According to DFT (PBE), a niobium-on-tungsten substitution in TaW2 (Fmmm, no. 69) (under -1.2% of biaxial strain in the (001) plane ({110} on the underlying cubic axes), 6.25% Nb) has a lattice parameter a of 3.177 Å, a b-axis lattice constant of 4.519 Å, a c-axis lattice parameter of 13.81 Å, a doped-site bond distance d_avg, averaged over the 14 nearest neighbours of 2.967 Å and a ΔV_atom/V_atom of 0.202 %. According to DFT (PBE), SnGe4Si (P3m1) has a G_H of 38.53 GPa, a polycrystalline Young's modulus (Hill) of 94.12 GPa, a c11 of 111.0 GPa, a c12 of 32.17 GPa, a c13 of 24.88 GPa and a c33 of 121.2 GPa. According to PBEsol+D3, the (0001) surface plane of Te-I (9.9 Å film) (remark: doubtful: it includes the strain energy of another functional's geometry) has a surface formation energy of 0.5 J/m^2. According to hybrid DFT (HSE06), the (11-20) surface plane of MgCd2Te3 (P3m1, no. 156) (7.0 Å film) has a calculated energy gap of 2.5 eV. At the PBE+D3(BJ) level, a sheet of γ-InSe (3 layers) shows a mean nearest-neighbor separation of 2.660 Å, a thickness between the outermost atoms of 21.98 Å and an average interlayer spacing of 8.301 Å. At the DFT (PBEsol) level, the (11-20) surface plane of InGaAl2N4 (P3m1, no. 156) (6.5 Å film) shows a surface formation energy of 1.7 J/m^2. At the DFT (PBE) level, the (100) surface plane of alpha-ZrSi (Pnma, no. 62) (10.5 Å film) shows a WF of 2.7 eV. At the DFT (r2SCAN) level, TlIn3S4 (I-42m, no. 121) shows a mean atomic volume of 26 A^3/atom. At the SCAN level, Co4HfZrSi4 (Cmmm, no. 65) shows a DOS within ~0.4 eV of E_F of 0.447 states/eV per atom. At the DFT (PBE) level, HfTa2C3 (P-3m1, no. 164) shows a lattice parameter a of 3.206 Å and a c-axis lattice parameter of 7.851 Å. At the DFT (LDA) level, ZrV2 (I41/amd, no. 141) (under -1.2% of biaxial strain in the (001) plane) shows a DOS within ~0.4 eV of E_F of 1.737 states/eV per atom. According to DFT (LDA), Mg3Zn2CdO6 (Pm, no. 6) (remark: doubtful: it includes the strain energy of another functional's geometry) has an enthalpy of mixing ΔH_mix from the Pm end members MgZnO2 and MgCdO2 of 5.925 meV atom⁻¹. Experimentally, bulk CaZn2Sb2 (P-3m1) has a band gap of 0.26 eV (polycrystal, thermal gap from the Seebeck maximum). According to DFT (PBEsol), the (11-20) surface plane of CaZn2Sb2 (P-3m1, no. 164) (6.6 Å film) has a calculated lowest direct band-gap energy E_dir of 0.666 eV. At the PBE+D4 level, InGa2Al3As2P4 (Cm) shows a formation enthalpy of -0.4 eV per atom. At the DFT (PBEsol) level, the (100) surface plane of BaIn2SiGe (I4mm, no. 107) (9.2 Å film) shows a DOS within ~0.2 eV of E_F of 0.500 states/eV per atom. At the hybrid DFT (HSE06) level, the (10-10) surface plane of Sc2InGaO6 (P-3m1, no. 164) (11.7 Å film) shows an ionization potential (IP) of 6.3 eV. As measured, bulk GeO2 (rutile, P42/mnm) has a band gap of 4.68 eV (10 K, optical absorption). According to SCAN, the (100) surface of rutile GeO2 (P42/mnm) (20.1 Å film) has a calculated lowest direct band-gap energy E_dir of 2.017 eV. According to SevenNet-l3i5 (machine-learned potential), Al2TaNbO8 (Cm) (remark: doubtful: the cell and its end members may not have kept one structure) has an enthalpy of mixing ΔH_mix from the Cmc21 end members AlTaO4 and AlNbO4 of 1.341 meV atom⁻¹. According to LAK, a neutral copper-site vacancy in CuCrO2 (C2/m, no. 12) (32-atom cell, from the pure elements) (remark: doubtful: it includes the strain energy of another functional's geometry) has a defect formation enthalpy ΔH_f of 1.4 eV. At the WC level, the (010) surface plane of wolframite-type ScTaO4 (17.0 Å film) (remark: doubtful: it includes the strain energy of another functional's geometry) shows a surface formation energy of 1.0 J/m^2. According to DFT (PBEsol), Ba2HfPbO6 (P4/mmm) has a static dielectric constant κ of 39. According to DFT (PBE), Fe3Co2Ni3 (Pm, no. 6) has a magnetic moment of 1.5 μ_B/atom. At the DFT (r2SCAN) level, an indium-on-cadmium substitution (next to 6 Se) in Cd4Se3S (Pm-3m, no. 221) (6.25% In) shows a DOS within ~0.4 eV of E_F of 0.059 states/eV per atom. At the DFT (PBE) level, the (010) surface plane of Hf3O8 (Cmmm, no. 65) (11.2 Å film) shows a DOS within ~0.2 eV of E_F of 1.217 states/eV per atom.